First-principles data

With PBE0@PBE, we obtain for the (11-20) surface of AuAgI2 in R3m (6.8 Å film) (remark: doubtful: the cells may differ in a second way, such as a distortion that only some of them made, so their differences needn't come from the stated change) a calculated band gap of 3.24 eV.
With HSE06@PBE, we obtain for a Ge dopant on a Sn site (Ge_Sn) in HfSnSi₂O₈ in I4̄m2 (1 in 4) a calculated widest gap near the Fermi level of 3.824 eV and a calculated gap between filled and empty levels of 3.824 eV.
With rev-vdW-DF2, we obtain for the sodium thioarsenate(001) surface in P4̄2₁c (18.0 Å film) an electron affinity of 4.48 eV.
Calculations on a Sb dopant on a Mo site (Sb_Mo) in 2H-molybdenum disulfide (12.5% Sb) with hybrid DFT (HSE06) yield a calculated widest gap near the Fermi level of 0.293 eV and a calculated gap between filled and empty levels of 0.000 eV.
Calculations on the MnFe₂Ni₃(001) surface in P2/m (18.2 Å film) with PET-OMat-S (machine-learned potential) yield a surface energy of 2.12 J/m².
With DFT (PBEsol), we obtain for the aluminum monoxycarbide(112̄0) surface in P6̄m2 (5.2 Å film) an ionization potential of 4.90 eV.
With DFT (PBE), we obtain for Cs₂Pt₃S₂Se₂ in Fmm2 a hole mass (harmonic mean over directions) of 1.094 m_e.
With DFT (PBE), we obtain for the ordered Cs₀.₅Rb₀.₅H(112̄0) surface in R3̄m (4.4 Å film) an electron affinity of 0.89 eV.
With DFT (PBE), we obtain for a neutral O vacancy (V_O) (site 1 of 4) in ordered Sn₀.₇₅Ge₀.₂₅O₂ in P2/m (24-atom cell) a mean outward shift of the defect site's first shell of neighbours of -0.016 Å and a largest shift of a host atom of 0.109 Å.
Calculations on a Ge dopant on a Ga site (Ge_Ga) (site 1 of 6) in ordered GaP₀.₅As₀.₅ in P3m1 (1 in 18) with DFT (PBEsol) yield a substitution energy of 1.29 eV.
With DFT (PBE), we obtain for ScIn₂AlN₄ in Pmmm (remark: doubtful) a mean electronic relative permittivity of 8.832.
With DFT (PBEsol), we obtain for CdNiSe₂ in R3m (remark: doubtful: it includes the strain energy of another functional's geometry) an energy of formation of -0.21 eV per atom.
With AM05, we obtain for a Sb dopant on a Ge site (Sb_Ge) in ThNi₂Ge₂ in I4/mmm (under +0.75% of biaxial strain in the (001) plane (on the ordered crystal's own axes), 10% Sb) a density of states within about 0.4 eV of the Fermi level of 0.563 states/eV per atom.
Calculations on a nanosheet of ordered Cd₀.₅Zn₀.₅Br₂ in C2/m (2 layers) with PBE+D3(BJ) yield an ionization potential of 7.04 eV.
With DFT-LDA, we obtain for an O dopant on a P site (O_P) in a sheet of boron phosphide (1 in 16) (remark: doubtful) a net spin moment of the cell of 0.981 μB.
With WC, we obtain for a neutral N vacancy (V_N) (next to 1 Ge and 2 Si) in ordered Ge₀.₅Si₂.₅N₄ in I4̄ (28-atom cell) a net spin moment of the cell of 1 μB and a largest spin moment on one atom of 0.329 μB.
Calculations on the InAl₂P₃(112̄0) surface in P3m1 (6.0 Å film) with HSEsol yield an electron affinity of 4.78 eV.
With DFT (r2SCAN), we obtain for the alumina(112̄0) surface in R3m (4.5 Å film) a surface energy of 1.69 J/m². Measurements on Al2O3 (phase not stated) find a mean surface energy of 0.905 J/m² (polycrystal).
Calculations on a Ge dopant on a Bi site (Ge_Bi) in sodium bismuthide in Fm3̄m (1 in 8) with DFT (r2SCAN) yield a net spin moment of the cell of 1 μB and a largest spin moment on one atom of 0.238 μB.
With PBE+D3(BJ), we obtain for ZnSnO3 in C2/m (remark: doubtful: it includes the strain energy of another functional's geometry) an energy of formation of -1.54 eV per atom.
Calculations on cubic barium titanate with DFT (PBE) yield a longitudinal speed of sound in a polycrystal of 7.170 km/s, a transverse speed of sound in a polycrystal of 4.234 km/s and an elastic Debye temperature of 591.9 K. Experiment gives BaTiO3 (P4mm) a longitudinal speed of sound of 5470 m/s (298 K, poled ceramic, along poling axis, constant D (piezoelectrically stiffened)) and a transverse speed of sound of 3.03 km/s (293 K, sample density 5.5 g/cm3).
With MACE-MPA-0 (machine-learned potential), we obtain for CoPtGeSi in P21 (remark: without LO-TO splitting) a top optical phonon of 363 cm⁻¹.
With rVV10, we obtain for a nanosheet of 2H-tungsten ditelluride (2 layers) a calculated smallest direct gap of 0.970 eV.
With PBE+D3(BJ), we obtain for a neutral Li vacancy (V_Li) (next to 3 Br and 1 I) in ordered LiBr₀.₅I₀.₅ in P3m1 (36-atom cell, from the pure elements) (remark: doubtful: it includes the strain energy of another functional's geometry) a defect formation energy of 3.83 eV.
Calculations on an O dopant on a C site (O_C) in TiMo₃C₂N₂ in P3̄m1 (25% O) with optB88-vdW yield a density of states within about 0.4 eV of the Fermi level of 0.415 states/eV per atom.
Calculations on Na3WN3 in Cc with optB88-vdW (remark: doubtful: it includes the strain energy of another functional's geometry) yield an energy of formation of -0.71 eV per atom. In experiments on it, the formation enthalpy is -358.7 kJ/mol (high-temperature calorimetry).
With r2SCAN+rVV10, we obtain for an O dopant on a C site (O_C) in TaMoC₂ in P6̄m2 (1 in 24) a substitution energy of -4.06 eV.
Calculations on the gallium phosphide(110) surface (11.7 Å film) with DFT (PBE) yield an electron affinity of 4.12 eV. Experimentally, it has an electron affinity of 3.45 eV (single crystal, (110) face, cleaved surface, approximate preliminary value, photoemission).
With DFT-LDA, we obtain for the AlRhCo₂(110) surface in Pmmm (6.3 Å film) (remark: doubtful: it includes the strain energy of another functional's geometry) a surface energy of 2.30 J/m².
Calculations on a neutral Ti-on-Ru antisite in B2 TiRu in Pm-3m (32-atom cell) with revTPSS yield a density of states within about 0.4 eV of the Fermi level of 0.473 states/eV per atom.
With PBE+D3, we obtain for the (10-10) surface of hcp Cd in P63/mmc (10.2 Å film) a work function of 3.88 eV. Experimentally, Cd (P63/mmc) has a work function of 4.04 eV (approximate, photoelectric threshold).
Calculations on a C dopant on a N site (C_N) (site 6 of 8) in InGa₆AlN₈ in Pm (12.5% C) with hybrid DFT (HSE06) yield a calculated gap between filled and empty levels of 0.000 eV.